First-principles data

## ScAlCO [P6_3mc]
MACE-MPA-0 (machine-learned potential) results
volume per atom: 11.7 A^3/atom
measured: ScAlCO (R-3m): volume = 11.55 Å³/atom (293 K, diffraction)

## rock-salt LiCl [Fm-3m], -2% biaxial strain in the (001) plane
r²SCAN results
volume per atom: 16.0 A^3/atom
measured: unstrained LiCl (Fm-3m): volume = 17.00 Å³/atom (diffraction)

## La2HfN2S2 [P-6m2]
r²SCAN results
volume per atom: 20.2 A^3/atom

## InGa3Te4 [P3m1]
PBE+D3(BJ) results
a-axis length: 4.138 Å
c-axis lattice parameter: 16.79 Å
crystal density: 5.564 g/cm³
average distance from each atom to its closest neighbor: 2.629 Å
shortest In–neighbor distance in the first coordination shell: 2.614 Å
maximum distance from In to its first-shell neighbors: 2.819 Å

## cubic barium titanate, started as Pmmm
MACE-MPA-0 (machine-learned potential) results
G_Hill: 104.8 GPa
VRH Young's modulus: 261.5 GPa
c11: 285.3 GPa
c12: 115.9 GPa
c44: 120.9 GPa
total-energy difference E − E_Pm-3m: 0.00 meV/atom
measured: Young's modulus = 120 GPa (cubic, ceramic, above Tc), C11 = 214 GPa (cubic), C12 = 140 GPa (cubic), C44 = 108 GPa (cubic, single crystal, paraelectric phase); BaTiO3 (P4mm): shear modulus = 38 GPa (ceramic, 298 K, about 99% dense, ultrasonic)

## Mg3Zn3S5Se [P3m1]
PET-OMat-S (machine-learned potential) results
formation enthalpy: -1.09 eV/atom

## Bi2Sb2SeTe5, 2D sheet
PBE+D3(BJ) results
electron affinity χ: 4.38 eV

## Cr4S3Se3 [R3], +1.6% uniaxial strain along [0001], other dimensions held
r²SCAN results
remark: doubtful
electron band mass: 0.36 m₀